Computed values

## AgPt2Se3 (P-3m1, No. 164)
G0W0 with spin-orbit coupling results
computed band gap: 0.2 eV

## hexagonal PZr
DFT (r2SCAN) results
volume: 19 Å³/atom
experiment: PZr (Fm-3m): volume 18.30 Å³/atom (diffraction)

## O3Sn2 (R-3, No. 148)
G0W0 with the Bethe-Salpeter equation (from r2SCAN) results
energy of the lowest direct exciton by G0W0 and the Bethe-Salpeter equation: 3.95 eV
computed binding energy of the exciton that the optical gap counts: 0.32 eV

## AgO5TaTi (P-1, No. 2)
hybrid DFT (HSE06) results
volume: 15 Å³/atom